{"compound": "ordered Ba0.5Sr0.5FeO3", "space_group": "P4/mmm", "method": "PBEsol+DMFT", "largest lasting magnetic moment of any d shell in the paramagnetic regime [μ_B]": 3.762, "maximum instantaneous local moment of a d shell [μ_B]": 3.923}
{"compound": "R-phase TiNi", "space_group": "P-3", "system": "biaxially strained by +1% in the (0001) plane", "method": "r2SCAN meta-GGA", "V/N [A^3/atom]": 13.4, "experiment": "unstrained TiNi (P-3): volume 13.66 Å³/atom (diffraction)"}